[DFT (PBEsol)] MgCd4Hg3Te8 (space group P3m1): cell volume per atom = 34.2 Å^3/atom
[DFT (PBEsol)] Ga2AlAs3 (space group P31m): cell volume per atom = 22.7 Å^3/atom
[DFT (PBEsol)] InAl2P3 (space group Imm2), 2 GPa: cell volume per atom = 21.4 Å^3/atom
[HSE06 hybrid DFT] Hg4Zn3Se2Te5 (space group R3m), +1.6% biaxial strain parallel to (11-20): cell volume per atom = 31.5 Å^3/atom
[HSE06 hybrid DFT] Co6Zn3Si2Ge (space group Cmmm): cell volume per atom = 11.0 Å^3/atom
[HSE06 hybrid DFT] ScInAl2N4 (space group P-4m2), +1.6% biaxial strain parallel to (001): cell volume per atom = 12.7 Å^3/atom
[AM05] Hf2W3Mn (space group R-3m): cell volume per atom = 16.6 Å^3/atom
[DFT (PBEsol)] CuCdAlS3 (space group Cm), -1% biaxial strain in the (001) plane: cell volume per atom = 19.9 Å^3/atom
[DFT-LDA] Ca2Cd2SiGe (space group Imma): cell volume per atom = 22.2 Å^3/atom
[DFT (PBEsol)] SrRuP (space group P4/nmm), -0.8% biaxial strain in the (001) plane: cell volume per atom = 23.2 Å^3/atom
[HSE06 hybrid DFT] PtPbSbO6 (space group P312): cell volume per atom = 13.2 Å^3/atom
[HSE06 hybrid DFT] YZn2Ga2 (space group I4/mmm): cell volume per atom = 18.3 Å^3/atom
[DFT (PBEsol)] Ba2As (space group Fm-3m): cell volume per atom = 38.4 Å^3/atom; vs observed: Ba2As (I4/mmm): volume = 38.07 Å³/atom (diffraction)
[PBEsol+SOC] Si3GeSn2 (space group I-4m2): cell volume per atom = 25.2 Å^3/atom
[MACE-MPA-0 (machine-learned potential)] HfTiAu2 (space group P4mm): cell volume per atom = 18.1 Å^3/atom
[HSE06 hybrid DFT] V2MoIr (space group Fm-3m): cell volume per atom = 13.7 Å^3/atom
[MS0] MgCO3 (space group P321), -2% uniaxial strain along [0001]: cell volume per atom = 9.3 Å^3/atom; vs observed: unstrained MgCO3 (R-3c): volume = 9.30 Å³/atom (diffraction)
[AM05] ruthenium monoaluminide (RuAl) (space group P42/mmc): cell volume per atom = 13.9 Å^3/atom; vs observed: RuAl (Pm-3m): volume = 13.39 Å³/atom (diffraction)
[DFT-LDA] Mg2CdZn2S5 (space group I-4m2), +1.5% biaxial strain in the (001) plane: cell volume per atom = 21.5 Å^3/atom
[PET-OMAD-S (machine-learned potential)] Ge5C (space group P-3m1): cell volume per atom = 18.9 Å^3/atom
[optB88-vdW] Bi2S2Se (space group Immm): cell volume per atom = 31.5 Å^3/atom
[DFT (PBEsol)] MoAlSi (space group Fdd2): cell volume per atom = 14.1 Å^3/atom
[DFT (PBEsol)] Li2CaMgBr6 (space group R3): cell volume per atom = 25.3 Å^3/atom
[DFT (PBEsol)] Tl4As3Bi (space group P-43m): cell volume per atom = 32.7 Å^3/atom